Simulation summary

Compound	Space group	Functional	Result	expt.
GeTe (germanium telluride)	Cmc2₁	HSE06 with spin-orbit coupling	calculated energy gap 0.82 eV	GeTe (R3m): optical gap 0.8 eV (crystalline, approximate absorption edge, probably Burstein-shifted above the true gap)
BaLa₂Mn₄As₄O₂	I4/mmm	DFT (r2SCAN)	shear modulus G 37 GPa; Young modulus 93 GPa	-
CuRhO₂	P6₃/mmc	r2SCAN+U, at 300 K with vibrations	vibrationally corrected r²SCAN+U equilibrium volume at 300 K 11.83 Å³/atom	CuRhO2 (R-3m): volume 11.71 Å³/atom (diffraction)
ThTi3O8	P2/c	hybrid DFT (HSE06)	atomic volume 11.4 Å³/atom	-